With r²SCAN+rVV10, we obtain for SiTe4 in P-4, No. 81 a heat of formation of 0.1 eV per atom.

Calculations on CuSc2AsS2 in R3m with DFT-r2SCAN yield a bulk modulus B of 90 GPa.

Calculations on CaSb2Te4 in R-3m with r²SCAN+rVV10 yield an elastic shear modulus of 20 GPa and a Young's modulus E of 50 GPa.

Calculations on cassiterite (tin(IV) oxide) (temperature: 300) with Boltzmann equation in r²SCAN yield a directionally averaged lattice thermal conductivity κL at 300 K from the r2SCAN phonon BTE of 46.14 W/(m·K), a κ_lat along the lowest-conductivity axis (T = 300 K, r²SCAN) of 39.3 W/(m·K), a max-to-min anisotropy ratio of the phonon thermal conductivity at 300 K from r²SCAN BTE calculations of 1.53, a mean relative spectral width of the phonon modes at 300 K from Boltzmann transport theory at the r²SCAN level of 0.67 % and a coherence fraction κC/(κP + κC) at 300 K from r2SCAN BTE calculations of 0.33 %. In experiments on it, the thermal conductivity is 30.3 W/(m K) (ceramic, 311 K, 98% SnO2, bulk density 6.62 g/cm3).

With HSE06+D3, we obtain for LaAg2GaS4 in I-42m a theoretical minimum direct energy gap of 1.43 eV, a theoretical band gap with SOC of 1.11 eV, a ρ_calc of 5.59 g/cm3 and an energy above the convex hull of competing phases of 58 meV per atom.

With DFT-r2SCAN, we obtain for the (010) PbGe5O12 surface in P2, No. 3 (remark: may be polar) a surface energy γ of 1.2 J m⁻².

Calculations on CaDyTiTaO4N2 in Pc with DFT-r2SCAN (remark: 4f moments left out) yield a magnetic moment per atom of 0.0 μB per atom.

Calculations on PbTi2SnO6 in R3m with DD-r²SCANH with spin-orbit coupling yield a theoretical energy band gap of 2.9 eV.

Calculations on MgHfTeO6 in P4_2nm, No. 102 with DFT-r2SCAN yield a ρ_calc of 6.79 g/cm3, an energy above the convex hull of competing phases of -12 meV per atom and a cohesive energy of the solid of 5.51 eV per atom.

Calculations on c-boron monoarsenide with G0W0 with the Wannier-Mott model (from r²SCAN) (remark: with the binding by the Wannier-Mott model) yield a lowest G₀W₀-BSE excitation energy at Q = 0 of 4.27 eV.

With r²SCAN+U, we obtain for MnFe2TiO6 in R-3, No. 148 an elastic shear modulus of 79 GPa and a Young's modulus E of 207 GPa.

With DFT-r2SCAN, we obtain for CaZr4As5 in R-3m, No. 166 a r2SCAN full-QHA average linear CTE at 300 K of 10.8 ppm/°C and a fraction of the positive contribution to thermal expansion canceled by modes with negative Grüneisen parameters at 300 K (r2SCAN) of 0.00 %.

Calculations on NiZnAl10Ge2 in I4mm, No. 107 with DFT-PBEsol yield a volume of 16 Å^3/atom.

Calculations on the (201) indium monobismuthide surface in P4/mmm, No. 123 with DFT-PBEsol yield a surface energy γ of 0.4 J m⁻².

With DFT-r2SCAN, we obtain for MnRuAl3 in P3m1 a bulk modulus B of 118 GPa.

With Boltzmann equation in r²SCAN, we obtain for YTa7O19 in P-6c2 (temperature: 300) a mean relative phonon linewidth at 300 K (r2SCAN) of 4.5 % and a coherence fraction κC/(κP + κC) at 300 K from r2SCAN BTE calculations of 33.89 %.

Calculations on the (001) surface of Ag3Cd3In in I4mm with DFT-r2SCAN yield a surface energy γ of 0.7 J m⁻².

Calculations on the (100) Y4ZrRuRhN surface in C2, No. 5 with DFT-r2SCAN yield a surface energy γ of 1.3 J m⁻².

With the Bethe-Salpeter equation for an X-ray absorption spectrum (on r²SCAN's bands), we obtain for MoNOF7 in P-1, No. 2 a σ_abs at the first N K-edge XAS peak (BSE) of 12.02 Mb.

With DFT-HSE06, we obtain for lanthanum orthoniobate in P2_1/c, No. 14 a theoretical energy band gap of 4.8 eV. As measured, LaNbO4 (monoclinic fergusonite, C2/c) has a band gap of 4.35 eV (powder, UV-vis diffuse reflectance).

With DFT-r2SCAN, we obtain for the (101) surface of HoScHg in Pnma a WF of 3.3 eV.

With HSE06+D3, we obtain for WTeSe in P6_3mc, No. 186 a volume of 21 Å^3/atom.

With strained cells' stresses (r²SCAN+rVV10), we obtain for BaMgHgSb2 in Pnma (temperature: 600, bands: hse06, carriers: electrons, doping: 19) a longitudinal (P-wave) modulus fed into AMSET of 66 GPa.

Calculations on the (101) surface of Al3BO6 in Pnma with DFT-r2SCAN yield a valence band maximum below the vacuum level of 7.0 eV.

Calculations on NbS2 in C2/m with r²SCAN+rVV10 yield a magnetic moment per atom of 0.0 μB per atom.

Calculations on Mg4VO5 in R-3m, No. 166 (temperature: 300) with Boltzmann equation in the hybrid HSE06 (remark: without scattering by spins) yield a Tr(κph)/3 at 300 K at the HSE06 level of 25.4 W/(m·K), a κL along the lowest-κ direction at 300 K (HSE06, BTE) of 16.10 W/(m·K) and an anisotropy factor κ_lat(max)/κ_lat(min) at T = 300 K from the BTE with the HSE06 hybrid functional of 1.87.

With DD-RSH-CAM with spin-orbit coupling, we obtain for HgGa2Se2 in R-3m, No. 166 a theoretical energy band gap of 1.9 eV.

With r²SCAN+rVV10, we obtain for Sc2Zr3Te6 in P-31m a heat of formation of -1.2 eV per atom.

Calculations on the (11-21) TiTa13C7 surface in P3, No. 143 with DFT-r2SCAN yield a surface energy γ of 3.1 J m⁻².

With r²SCAN+U, we obtain for Ti5V2O13 in P-1, No. 2 a bulk modulus B of 205 GPa.

With Boltzmann equation in PET-MAD, on a structure that the potential relaxed and DFT didn't, we obtain for CaZrP2O8 in I-4m2, No. 119 (temperature: 300, grain: 20) a wave-like tunneling fraction of κL at 300 K from the Boltzmann transport equation with a machine learning potential of 2.76 %, a proportion of heat-carrying phonon scattering due to 4-phonon interactions at 300 K (Peierls-Boltzmann equation, machine-learning force field) of 6.2 %, a MLIP-BTE mean free path Λ50 at 50% thermal conductivity accumulation at 300 K of 31.8 nm, a 300 K lattice thermal conductivity (LTC) along a from the Peierls–Boltzmann equation using a machine-learned potential of 9.41 W/(m·K), a lattice contribution to the thermal conductivity along b at 300 K (Boltzmann transport, ML interatomic potential) of 9.41 W/(m·K) and a phonon thermal conductivity along the c axis at 300 K from the BTE with an ML potential of 15.85 W/(m·K).

With DFT-r2SCAN, we obtain for the (101) surface of Cs4Al2O4(O2) in P-1, No. 2 a surface energy γ of 0.6 J m⁻².